Simulation summary

monoclinic francium silver copper telluride (FrAg2CuTe2) [C2/m], on the lattice of FrAg2CuSe2; DD-RSH-CAM; theoretical band gap: 3.1 eV
orthorhombic Al4Au2PtPdSr2 [Amm2], on the lattice of Ca2PdPtAu2Al4; r2SCAN+SOC; theoretical band gap: 0.0 eV
tetragonal Cd3Hg2S4Se [I-4m2], on the lattice of Hg2Mg3S4Se; HSE06; theoretical band gap: 1.4 eV
tetragonal silver scandium telluride (AgScTe2) [I-42d]; HSE06; theoretical band gap: 2.2 eV
monoclinic PtSnSSe3 [Pm]; GW (G0W0 from r2SCAN); theoretical band gap: 1.4 eV
monoclinic C2H4N2O2 [P21/c]; HSE06+D3; theoretical band gap: 5.0 eV
Sr3V2O8 [R-3m], +3% biaxial strain in the (0001) plane, other dimensions held; PBEsol; theoretical band gap: 3.5 eV; vs observed: unstrained Sr3V2O8 (rhombohedral, R-3m): optical gap = 3.85 eV (fundamental absorption boundary, optical absorption)
tetragonal Bi2OS2 [P4/nmm]; LDA; theoretical band gap: 0.8 eV; vs observed: optical gap = 0.99 eV (from a Tauc plot that assumes a direct transition, at an unstated temperature, by diffuse reflectance, on a powder)
monoclinic ZnHg5S4TeSe [Pm], at 2 GPa; Hartree-Fock (remark: doubtful); theoretical band gap: 5.5 eV
Cd3HgS4 [Pmm2]; r2SCANh; theoretical band gap: 1.6 eV
tetragonal Mg-Pt-Ga compound MgPt6Ga [P4/mmm]; MN12-SX; theoretical band gap: 0.0 eV
Ca2Au2AsSb [P3m1], +3% biaxial strain in the (0001) plane; N12-SX; theoretical band gap: 0.0 eV
orthorhombic barium silver sodium selenide (BaAgNaSe2) [Cmme]; HSE06; theoretical band gap: 1.9 eV
C10F8 [P21/c], at 1.5 GPa; rVV10; theoretical band gap: 2.9 eV
CaZrPI [R3m]; PBEsol; theoretical band gap: 0.0 eV
Ti2Nb3Cu5 [P4/mmm]; r2SCAN; theoretical band gap: 0.0 eV
tetragonal Fe-Cu-In compound FeCu12In3 [P4/mmm], +4.5% uniaxial strain along [100]; HSE12s; theoretical band gap: 0.0 eV
rhombohedral C4Cl3CoO4Si [R3]; HSE06+D3; theoretical band gap: 5.4 eV
tetragonal strontium cobalt platinum silicide (Sr2CoPt3Si4) [P-4m2]; r2SCAN+SOC; theoretical band gap: 0.0 eV
orthorhombic copper tin oxide (CuSnO2) [Imma]; HSEsol (remark: not the ground state); theoretical band gap: 1.4 eV
tetragonal cesium beryllium arsenide (CsBe4As3) [P4/mmm], -3% uniaxial strain along [001]; HSE06; theoretical band gap: 1.2 eV
monoclinic Ta2PtTe5Se [Cm]; r2SCAN+rVV10; theoretical band gap: 0.0 eV
tetragonal yttrium hafnium niobium oxide (YHf2NbO8) [I-4m2]; LMBJ; theoretical band gap: 3.8 eV
HfTiNi2Si2 [R3m], -1.5% biaxial strain in the (0001) plane, other dimensions held; DD-r2SCANH; theoretical band gap: 1.0 eV